Crystal, Symmetry, System, Method, Result, experiment
tetragonal Ac-Cu-Zn compound AcCu2Zn9, "I4_1/amd, no. 141", -, r²SCAN, E_f -0.27 eV/atom, -
monoclinic As2TeSe2, "P2_1/c, no. 14", -, r²SCAN, E_f -0.10 eV/atom, -
monoclinic ScHf6N (scandium hafnium nitride), "C2/c, no. 15", dilute Mn impurity, r²SCAN, solution energy of Mn relative to its pure element 0.32 eV; solution energy of Mn referenced to its chemical potential at saturation 0.61 eV; Mn impurity relaxation volume Ω_rel -6.8 Å³, -
tetragonal BaTe3 (barium telluride), "P-42_1m, no. 113", "gap: HSE06, wavelength: 589, thickness: 500", "an independent-particle absorption spectrum (r²SCAN, shifted to HSE06's gap)", theoretical optical absorption edge minus bandgap 0.21 eV; n at 589 nm 4.24; Δn(589 nm) 0.428, -
columbite-type NiV2O6, -, -, r²SCAN+U, average volume per atom 9.8 Å³/atom, NiV2O6 (P-1): volume 10.88 Å³/atom (diffraction)
orthorhombic Sr-Pt-Cd compound Sr2Pt2Cd(001) surface, "Immm, no. 71", -, r²SCAN, work function φ 2.26 eV, -
tetragonal Sc-Co-In compound Sc2CoIn, "P4/mmm, no. 123", -, r²SCAN, equilibrium crystal shape (ECS) elongation 1; flatness of the equilibrium crystal shape 1.105; largest {hkl} Wulff area fraction 41 %; weighted surface energy of the Wulff shape 1.42 J/m^2; 5 nm particle formation energy -0.252 eV/atom; degree of sphericity of the equilibrium crystal habit 0.95, -
orthorhombic CeRu2B (cerium ruthenium boride), "Pnma, no. 62", -, r²SCAN, E_f -0.45 eV/atom, -